First-principles data

Sr₂PbSe₃ (P4/mmm)
functional: r2SCAN+rVV10
formation energy: -1.8 eV per atom

Hf5Pb3O (P63/mcm)
functional: PBEsol
formation energy: -0.6 eV per atom

TaSeS (Cm)
functional: r2SCAN
formation energy: -1.1 eV per atom

NaHCl₂ (R3̄m)
functional: r2SCAN+rVV10
formation energy: -1.4 eV per atom

CsAl(CO₃)₂ (R3̄m)
functional: HSE06
formation energy: -2.0 eV per atom

TiRhAs (Pnma)
functional: r2SCAN+rVV10
formation energy: -1.0 eV per atom

TbBi (Fm3̄m)
functional: r2SCAN+rVV10
formation energy: -1.2 eV per atom

NaCa₄(BO₃)₃ (Pm)
functional: r2SCAN
formation energy: -3.0 eV per atom

Cu₂In₃Sn (Fmm2)
functional: r2SCAN
formation energy: 0.0 eV per atom

BaYAgTe₃ (Cmcm)
functional: r2SCAN+rVV10
formation energy: -1.5 eV per atom

YTe₅ (Cmcm)
functional: r2SCAN+rVV10
formation energy: -0.7 eV per atom

LiTaO₃ (Pnna)
functional: r2SCAN
formation energy: -2.9 eV per atom
measured: LiTaO3 (rhombohedral, R3c): formation enthalpy -1416 kJ/mol (powder, 298 K, oxide melt solution calorimetry with thermochemical cycle)

CoTaTe₂ (P3m1)
functional: r2SCAN+rVV10
formation energy: -0.4 eV per atom

KLaBi2O6 (R3)
functional: r2SCAN
formation energy: -1.9 eV per atom

Mn7NiSi12P (Cc)
functional: r2SCAN
formation energy: -0.2 eV per atom

Li2CuAl3 (P63/mmc)
functional: r2SCAN
formation energy: -0.2 eV per atom

CaAlAs (I4/mmm)
functional: PBEsol
formation energy: -0.7 eV per atom

ScO(OH) (P6₃mc), ISPIN = 1
functional: r2SCAN+D4
formation energy: -2.8 eV per atom
measured: ScO(OH) (orthorhombic): formation enthalpy -1093.3 kJ/mol (298 K)

Y₂In₅Ge (Pmmm)
functional: r2SCAN
formation energy: -0.5 eV per atom

Li₂HgO₂ (I4/mmm)
functional: r2SCAN+rVV10
formation energy: -1.4 eV per atom

Na₃NbSbO₂(PO₄)₃ (Cc)
functional: BEEF-vdW
formation energy: -2.1 eV per atom

LaThSi₂ (Cmcm)
functional: r2SCAN
formation energy: -0.8 eV per atom

Ta8Al (I4/mmm)
functional: PBE
formation energy: 0.0 eV per atom

La2Ir3Al9 (Cmcm)
functional: r2SCAN
formation energy: -0.9 eV per atom

CsTlTeS₂ (Cmc2₁)
functional: r2SCAN+rVV10
formation energy: -0.6 eV per atom

rock-salt TaC (Fm3̄m)
functional: r2SCAN
formation energy: -0.7 eV per atom
measured: formation enthalpy -144.1 kJ/mol (compiled thermochemical value)

KBr₃ (Pnnm)
functional: r2SCAN+rVV10
formation energy: -1.0 eV per atom

NaGaGeSe4 (I-4)
functional: r2SCAN+rVV10
formation energy: -0.7 eV per atom

Li₆HgBi (R3̄m)
functional: PBEsol
formation energy: -0.4 eV per atom

Mg₂AlB₆ (P6/mmm)
functional: r2SCAN
formation energy: -0.2 eV per atom

TcIrSn₄ (P4/mmm)
functional: PBE
formation energy: 0.0 eV per atom

Ca₃Pd₂Zn₄Ga₅ (Immm)
functional: r2SCAN
formation energy: -0.5 eV per atom